Calculated properties

compound & space group & case & theory & remark & result & measured \\
\hline
TaSnSe₄ & P6̄m2 & - & LDA (VWN) & - & DOS near EF (about ±0.2 eV) 0.538 states/eV per atom & - \\
wurtzite GaAs & P6₃mc & - & PBEsol & - & average electron effective mass 0.02 m0 & GaAs (F-43m): electron mass = 0.067 m_e (bulk) \\
orthorhombic PdS₂ & Pbca & - & rVV10 & - & atomic volume 19.8 Å³/atom & volume = 18.99 Å³/atom (diffraction) \\
NaLaSn₂O₆ & Fm3̄m & at 10 GPa & r2SCAN & - & atomic volume 12.5 Å³/atom & - \\
ZrVMo₂Si₄ & Pmm2 & - & optB88-vdW & - & DOS near EF (about ±0.2 eV) 0.687 states/eV per atom & - \\
CoNi₃Si₈ & Cmmm & +3% biaxial strain in the (001) plane & MACE-MPA-0 (machine-learned potential) & - & strain-induced change in total energy 17.16 meV/atom; average in-plane stress (σxx + σyy)/2 (tensile > 0) 6.418 GPa & - \\
MgCdTe₂ & P3m1 & - & PBE0@PBE & - & calculated smallest valence-to-conduction band gap at the same k-point 2.628 eV & - \\
TiGe & P6₃/mmc & started as NiAs type & WC & doubtful: it includes the strain energy of another functional's geometry & ΔE relative to P63/mmc -298.7 meV/atom & - \\